Calculated properties

| compound | space group | case | method | result | observed |
|---|---|---|---|---|---|
| rhombohedral B4C | - | - | HSE06 | calculated band gap 2.52 eV | band gap 2.0 eV (icosahedral) |
| uvarovite (Cr2Ca3Si3O12) | - | - | PBE+D3 | local spin moment on Cr 2.38 μB | - |
| D019 InSc3 | - | - | vdW-DF3-opt2 | volume per atom 22.5 A^3/atom | volume 23.13 Å³/atom (diffraction) |
| MgSrF4 | P21, No. 4 | structure from r2SCAN relaxation | CAM-B3LYP | calculated band gap 12.31 eV | - |